We ran HISS on C6Al2Cl10N2S4 [No. 2] (P = 6 GPa) and found that its theoretical energy band gap is 1.71 eV.
We ran DFT (r2SCAN) on YMn3Al9 [No. 12] and found that its theoretical energy band gap is 0.00 eV.
When Sn2BAs [Cmcm] is calculated with r2SCAN+SOC, the theoretical energy band gap is 0.00 eV.
When perfluoropentacene (C22F14) [No. 14] is calculated with HSE12, the theoretical energy band gap is 1.25 eV. As measured, C22F14 (P21/c) has an optical gap of 1.78 eV (film, spectroscopic ellipsometry).
We ran DFT (r2SCAN) on uranium trialuminide (UAl3) [No. 221] (+0.75% strain applied along the [001] axis) (remark: not the ground state) and found that its theoretical energy band gap is 0.00 eV. Experimentally, unstrained UAl3 (Pm-3m) has a band gap of 0 eV (a metal, no gap).
We ran HISS+SOC on TiAs4 [Cmmm] and found that its theoretical energy band gap is 0.00 eV.
We ran TASK on Co2PtNi3 [No. 156] ((0001) plane strained biaxially by -3.6%) and found that its theoretical energy band gap is 0.00 eV.
When CsK2InBr4 [No. 139] (P = 2 GPa) is calculated with DFT (LDA), the theoretical energy band gap is 2.27 eV.
We ran hybrid DFT (HSE06) on BePbHgSe3 [Cm] and found that its theoretical energy band gap is 1.74 eV.
When Zr3SnSe6Te2 [No. 1] (P = 2 GPa) is calculated with DFT (LDA), the theoretical energy band gap is 0.00 eV.
When Tl2NiCl5 [No. 107] is calculated with HISS, the theoretical energy band gap is 1.91 eV.
When L12 Au3Cu ((110) plane strained biaxially by +2%) is calculated with hybrid DFT (HSE06), the theoretical energy band gap is 0.00 eV. Experimentally, unstrained Au3Cu (ordered L1_2, Pm-3m) has a band gap of 0 eV (metallic, no gap).
When Hf2Nb3Te4 [No. 8] (under +3.6% shear between [001] and [010]) is calculated with DFT-PBEsol, the theoretical energy band gap is 0.00 eV.
When Pt3SSe2Te3 [P3m1] is calculated with HSEsol, the theoretical energy band gap is 0.00 eV.
We ran hybrid DFT (HSE06) on GdPd2P2 [No. 139] and found that its theoretical energy band gap is 0.00 eV.
We ran N12-SX on Ge3S2Te4 [No. 156] (P = 3 GPa) and found that its theoretical energy band gap is 0.00 eV.